At the PW91 level, In (indium metal) in Fm-3m shows a density of states within about 0.2 eV of the Fermi level of 0.459 states/eV per atom and a mean Fermi velocity of 14.26 10⁵ m/s.

At the GGA-PBE level, a sheet of NiPtO4 (+2% biaxial strain in its plane) shows an electron affinity of 6.8 eV.

At the LAK level, AuHg3 intermetallic in Pm-3m shows a density of states within about 0.2 eV of the Fermi level of 0.373 states/eV per atom.

According to GGA-PBE, SrCaMn2Bi4 intermetallic in P4mm (+1.2% uniaxial strain along [100]) (remark: not the ground state) has a lattice constant c of 10.91 Å, a density of 7.682 g/cm³, a mean distance to the nearest neighbour of 3.097 Å, a shortest distance from Mn to its first shell of neighbours of 2.835 Å, a longest distance from Mn to its first shell of neighbours of 2.847 Å and a mean transverse strain of -0.428 %.

At the GGA-PBEsol level, Mn2ZnAl intermetallic in P4/mmm (-0.8% uniaxial strain along [001]) shows a volume of 13 Å³/atom.

According to r²SCAN, HfMoSe2Te2 in P2/m has a volume of 26 Å³/atom.

According to GGA-PBE, fluorite magnesium difluoride has a density of 3.331 g/cm³, a mean distance to the nearest neighbour of 2.161 Å, a lattice constant a of 4.990 Å and a mean distance from the Mg site to its 8 nearest neighbours of 2.161 Å. Experiment gives MgF2 (sellaite, P42/mnm) a density of 3.17 g/cm³.

At the DFT-LDA level, NiHI in P63/mmc (+1.5% uniaxial strain along [0001], other dimensions held) (remark: doubtful) shows a density of states within about 0.2 eV of the Fermi level of 0.520 states/eV per atom.

At the GGA-PBEsol level, pyrochlore indium digermanate shows a volume of 11 Å³/atom. Measurements on In2Ge2O7 (C2/m) find a volume of 12.73 Å³/atom (300 K, diffraction).

At the GGA-PBEsol level, MoNbTi2O8 (molybdenum niobium titanium oxide) in C2/m shows a magnetic moment of 0.2 μB/atom.

According to GFN1-xTB (tight binding), GaB3P4 in P-43m (remark: without LO-TO splitting) has a highest zone-center phonon of 648 cm-1.

According to PBE+D3+SOC, trigonal Se in P3121 (remark: doubtful: it relaxed to a cell whose proportions differ from the given one's by over 8%) has a hole mass (harmonic mean over directions) of 0.155 m_e. In experiments on it, the hole mass is 1.4 m_e (trigonal, density-of-states).